First-principles data

CoWO4·H2O in C2/m, double counting: following, kelvin: 600; PBEsol+DMFT at 600 K, paramagnetic; charge gap of the paramagnetic DMFT solution: 1.8 eV; largest long-lived local moment along one axis in paramagnetic DMFT: 2.9 μB; maximum DMFT instantaneous local moment √⟨m_z²⟩: 2.89 μB
BPO4 (boron orthophosphate) in Pc; r²SCAN; atomic volume: 10.4 Å3/atom [lab value: BPO4 (P3121): volume 9.48 Å³/atom (diffraction)]
PbNiO3 in R3c; HSE; largest local moment: 1.70 μB; magnetisation μ0M: 0.00 T; energy gain of the FM state over the most stable alternative spin configuration: -35 meV per magnetic atom
KRhTe2 in R-3m; HSE; calculated E_gap: 0.99 eV